{"formula": "orthorhombic Ag₉InSnBi", "sg": "Amm2, #38", "case": "uniaxially strained by +1.5% along [100]", "xc": "DFT-PBEsol", "density of states within about 0.4 eV of the Fermi level [states/eV per atom]": 0.289, "energy relative to the unstrained cell [meV/atom]": 0.613, "uniaxial stress, positive in tension [GPa]": 0.777}
{"formula": "monoclinic As₄SeS", "sg": "Pc, #7", "case": "at 3 GPa", "xc": "DFT-r2SCAN", "density of states within about 0.4 eV of the Fermi level [states/eV per atom]": 0.298}
{"formula": "Ti3Al", "sg": "P63/mmc", "xc": "DFT-PBEsol", "volume [Å³ per atom]": 16, "experiment": "volume 16.72 Å³/atom (300 K, diffraction)"}
{"formula": "monoclinic BaCaSi₄", "sg": "P2/m, #10", "xc": "DFT-PBEsol", "density of states within about 0.2 eV of the Fermi level [states/eV per atom]": 0.197}
{"formula": "tetragonal SrPbTi₂O₆", "sg": "P4/mmm, #123", "case": "+1% biaxial strain in (001), no Poisson relaxation", "xc": "DFT-r2SCAN", "mean distance to the nearest neighbour [Å]": 2.134, "shortest distance from Pb to its first shell of neighbours [Å]": 2.804, "longest distance from Pb to its first shell of neighbours [Å]": 2.816}
{"formula": "cubic KSrNbTaO₆", "sg": "F4̄3m, #216", "case": "with the lattice vectors of KSrNbBiO₆", "xc": "AM05", "calculated band gap [eV]": 0.0}
{"formula": "HfZrN", "sg": "Cmmm", "case": "-1.6% biaxial strain in the (100) plane", "xc": "DFT-PBE", "volume [Å³ per atom]": 16}
{"formula": "rhombohedral HfZr₄C₂O₃", "sg": "R3̄m, #166", "case": "with the lattice vectors of HfZr₄C₂N₃", "xc": "DFT-PBE", "density of states within about 0.2 eV of the Fermi level [states/eV per atom]": 0.395}
{"formula": "orthorhombic RuCo₂NiSi₈", "sg": "Pmmm, #47", "xc": "SCAN", "density of states within about 0.4 eV of the Fermi level [states/eV per atom]": 0.322}
{"formula": "trigonal ScBN₂", "sg": "P3m1, #156", "case": "at 5 GPa", "xc": "DFT-PBE", "calculated band gap [eV]": 2.0}
{"formula": "trigonal Ga₂AlPAs₂", "sg": "P3m1, #156", "case": "+1.5% biaxial strain in (112̄0), no Poisson relaxation", "xc": "DFT-PBEsol", "remark": "doubtful", "static permittivity": 14}
{"formula": "cubic Sr₂FeOsO₆", "sg": "Fm3̄m, #225", "xc": "PET-OMat-S (machine-learned potential)", "lowest optical phonon at the zone centre (negative if imaginary) [cm⁻¹]": -101.2}
{"formula": "trigonal Cr₅FeSe₃Te₃", "sg": "P3m1, #156", "case": "-1% biaxial strain parallel to (0001)", "xc": "DFT-r2SCAN", "net moment [μB per atom]": 1.8}
{"formula": "orthorhombic TiTaW₂Co₁₂", "sg": "Amm2, #38", "case": "-1.5% biaxial strain parallel to (001)", "xc": "DFT-PBEsol", "longest distance from Ti to its first shell of neighbours [Å]": 2.553, "strain normal to the (001) plane [%]": 0.993}
{"formula": "SrCaTa2O6", "sg": "I-42m", "xc": "MACE-MPA-0 (machine-learned potential)", "volume [Å³ per atom]": 13}
{"formula": "trigonal Ga₂BAl₃N₆", "sg": "P31m, #157", "case": "-1% biaxial strain parallel to (0001)", "xc": "DFT-PBEsol", "mean electron mass [electron masses]": 0.30}